[PBE0@PBE] Ta2O5 (space group Cmmm): calculated band gap = 4.70 eV [expt.: Ta2O5 (phase not stated): band gap = 3.9 eV]
[DFT (r2SCAN)] HfO8Ti3 (space group Immm): calculated band gap = 2.45 eV
[DFT (r2SCAN)] Al2Ni (space group P-3m1), +0.5% biaxial strain in the (0001) plane: calculated band gap = 0.00 eV
[GW (G₀W₀@PBE)] AgCl (silver monochloride) (space group P63mc): calculated band gap = 2.60 eV [expt.: AgCl (Fm-3m): band gap = 3.0 eV]
[AM05] NiPdSi4Ti2 (space group Pm): calculated band gap = 0.00 eV
[r²SCAN+D3(BJ)] Ag2Pb (space group Fm-3m), on the lattice of Mg2Pb: calculated band gap = 0.00 eV
[HSE06@PBE] BrClCs2 (space group P4/mmm): calculated band gap = 5.55 eV
[HSE06@PBE] cubic barium zirconium oxide, +1.6% biaxial strain in the (110) plane: calculated band gap = 4.80 eV [expt.: unstrained BaZrO3 (cubic perovskite, Pm-3m): band gap = 4.76 eV (UV-visible transmittance)]
[r²SCAN0] ZnSiN2 (zinc silicon nitride) (space group P3m1), at 9 GPa: calculated band gap = 3.12 eV
[DFT (PBEsol)] AlInN4Y2 (space group P-4m2) (remark: doubtful: the gap is so narrow that the bands may be crossed or inverted): calculated band gap = 0.11 eV
[vdW-DF] In2LiRh (space group Fm-3m): calculated band gap = 0.00 eV
[HSEsol] Ga2InO6Sc (space group P-3m1): calculated band gap = 3.76 eV
[r²SCAN+rVV10] Lu2MgO4 (space group I4/mmm), on the lattice of MgLa2O4: calculated band gap = 2.97 eV
[HSE06@PBE] MoS7SeW3 (space group P3m1), -1% biaxial strain in the (0001) plane: calculated band gap = 1.15 eV
[DFT (PBE)] AlGaIn2S6 (space group P-6m2), at 2 GPa: calculated band gap = 0.38 eV
[DFT (PBEsol)] CrN2Ta (space group P4/mmm), +4.5% biaxial strain in the (001) plane: calculated band gap = 0.00 eV